First-principles data

Compound, Symmetry, Case, lab value, Method, Remark, Calculated band gap [eV]
rhombohedral AsK2PPb2, R3m, -, -, HSE06 hybrid DFT, -, 0.7
monoclinic Cu6Ir, C2/m, -, -, HSE06 hybrid DFT, -, 0.0
triclinic C14H10P4, P-1, -, -, HSE06+D3(BJ), -, 2.8
hexagonal Sb2O3 (diantimony trioxide), P6_3mc, 8 GPa, Sb2O3 (phase not stated) at ambient pressure: band gap 4.2 eV, GLLB-SC, -, 1.6
Pb2SeBr2, R-3m, "-3.6% uniaxial strain along [1-100], other dimensions held", -, HSE06 hybrid DFT, -, 2.0
rhombohedral AlLaO6Ru2, R3, -, -, HSE03, -, 1.2
monoclinic As3SbTe6, P2_1/m, -, -, HSE06 hybrid DFT, -, 0.7
Ti4PbSiN2, P2/m, -, -, r2SCAN meta-GGA, -, 0.0
tetragonal AsBr2ClSr3, P4/mmm, (001) plane strained biaxially by -1%, -, DFT (PBEsol), -, 1.3
hexagonal AuNiSn, P-62m, (11-20) plane strained biaxially by +0.8%, -, WC, -, 0.0
CrNi, Pm-3m, -, -, HSE06 hybrid DFT, -, 0.0
C4H8N2O4, C2/m, +1.2% shear strain between [100] and [010], -, DD-RSH-CAM, -, 7.1
AgGeSeF, P4/nmm, -, -, DFT-LDA, -, 0.8
monoclinic Mg4NiPtS8, C2/m, -, -, SCAN+rVV10, -, 0.0
beta-tellurium dioxide, -, +1.6% uniaxial deformation along [001], unstrained TeO2 (Pbca): optical gap 3.7 eV (optical absorption), HSE06+D3, -, 3.5
tetragonal Co3Fe8MnPd4, P4mm, -, -, HSE12s, doubtful: it relaxed to a cell whose proportions differ from the given one's by over 8%, 0.0